Calculated properties

We ran r²SCAN+rVV10 on the (0001) surface plane of GaLiGe2Si5As2 (space group No. 156) and found that its surface energy per unit area is 0.36 J/m². We ran r2SCAN on WTaB2 (space group No. 26) and found that its atomic volume is 10.8 Å^3/atom. When ScNb2MoC3H (space group No. 123) is calculated with PBEsol, the formation energy from the elements is -0.47 eV atom⁻¹. When the (10-12) surface plane of RhGa2ScO6 (space group No. 164) is calculated with r2SCAN, the surface energy per unit area is 1.46 J/m². When Ni8NbTa (space group No. 83) is calculated with r2SCAN, the magnetic moment is 0.00 Bohr magnetons per atom. When tellurobismuthite (bismuth(III) telluride) is calculated with r²SCAN+rVV10, the bulk elastic modulus is 29 GPa. In experiments on it, the bulk modulus is 28.1 GPa (powder, equation-of-state fit below 3.2 GPa). We ran r2SCAN on Ni7Mn2Ho3 (space group No. 166) and found that its ρ is 9.61 g cm⁻³, its energy above the convex hull of competing phases is 1 meV/atom and its density of states at the Fermi level is 0.54 per eV per atom. We ran r2SCAN on Pd2Mg3La (space group No. 191) and found that its highest zone-centre vibrational wavenumber excluding the longitudinal-optical (LO) shift is 384 cm-1, its min. optical phonon freq. is 68 cm-1 and its La vibrational wavenumber (in phase with its own images) is 79 cm-1. We ran phonons alone in r²SCAN, at 300 K on Ta5B12 (space group No. 166) and found that its electron λ_mfp (300 K, r2SCAN) is 19.1 nm. When Ag2LiSb (space group No. 63) is calculated with r2SCAN, the formation energy from the elements is -0.21 eV atom⁻¹. When AlV3H (space group No. 136) is calculated with r2SCAN, the magnetic moment is 0.00 Bohr magnetons per atom. When CuGeAsTe (space group No. 160) is calculated with r²SCAN+rVV10, the magnetic moment is 0.00 Bohr magnetons per atom. When RhVB3 (space group No. 63) (start: r²SCAN) is calculated with G0W0@r²SCAN, the G_0W_0(r²SCAN) QP spectral weight Z at the Fermi energy is 0.68, the Fermi-level band narrowing in r2SCAN-based single-shot GW is 9 % and the occupied bandwidth from G₀W₀ on top of r²SCAN is 14.88 eV. We ran LDA on RbK4Li2Te2 (space group Pnma) (compare: mixture) and found that its volume in the local-density approximation is 39.97 Å^3/atom and its LDA formation energy is -0.719 eV atom⁻¹. We ran r²SCAN+U on wolframite nickel(II) tungstate and found that its G-modulus is 75 GPa and its Young's modulus (Y) is 196 GPa. We ran r2SCAN on GeB4O8 (space group No. 5) and found that its formation energy from the elements is -2.32 eV atom⁻¹.